DFT results

rSCAN gives monoclinic Ag2In3Sn [C2/m, #12] a formation energy from the elements of 0.08 eV atom⁻¹.

PBEsol+DMFT gives tetragonal FeSi2Ti2 [P4/mbm, #127] (+1% isotropic strain within the (100) plane) a maximum dynamically screened moment of a d shell in the paramagnetic state of 0.699 μ_B, an instantaneous d-shell moment (maximum over sites) of 1.813 μ_B and a quasiparticle mass renormalization of 1.834.

DFT-r2SCAN predicts that rhombohedral CdSe4Sn3 [R-3m, #166] (R3m ordering, 25% unlike pairs) has a formation energy from the elements of -0.46 eV atom⁻¹.

PET-MAD-S 1.6 (machine-learned potential) predicts that BaPb2Te3 [P-3m1] has a bulk modulus B_0 of 36 GPa.

DFT-HSE06 predicts that monoclinic Bi2O2Se3Sr2 [C2/m, #12] (external pressure of 6 GPa) has an average volume per atom of 22.2 Å³ per atom. In the lab, Bi2O2Se3Sr2 (P21/c) at ambient pressure shows a volume of 24.33 Å³/atom (295 K, diffraction).

GAM gives monoclinic Mg5Sn2 [C2/m, #12] a formation energy from the elements of -0.04 eV atom⁻¹.

DFT (LDA) gives trigonal Bi2Se6Sn3 [P-31m, #162] (remark: doubtful: it includes the strain energy of another functional's geometry) a formation energy from the elements of -0.31 eV atom⁻¹.

DFT-HSE06 gives tetragonal GeMg4Se4Te [I4/m, #87] a calculated lowest direct band-gap energy E_dir of 1.411 eV.

DFT-HSE06 gives CsAgS3 [C2/c] (+2% biaxial strain in the (001) plane) a calculated lowest direct band-gap energy E_dir of 2.796 eV, a hole eff. mass (directional harmonic avg.) of 4.774 m0, an E(ε) − E(0) of 0.703 meV/atom and an average in-plane normal stress (+ tensile, − compressive) of 0.235 GPa.

Stillinger-Weber (force field) predicts that rhombohedral CdHg2Se5Zn2 [R3m, #160] (remark: without LO-TO splitting) has a maximum zone-center phonon frequency (no LO-TO splitting) of 319 cm-1.

DFT-PBEsol predicts that yavapaiite-type GeO8P2Sr [C2/m, #12] (-2.4% isotropic strain within the (001) plane) has an onset of the high-absorption region (α ≥ 10/μm) of 5.821 eV, a reflectivity at 589 nm of 8.136 %, a refractive index n (λ = 589 nm) of 1.798, an imaginary refractive index (589 nm) of 0.000, a refractive index n (λ = 193 nm) of 2.160 and an imaginary refractive index (193 nm) of 0.273.

vdW-DF3-opt1 predicts that hexagonal AlCW2 [P63/mmc, #194] has an electronic DOS in a window of about ±0.2 eV centered on the Fermi energy of 0.635 states/eV per atom.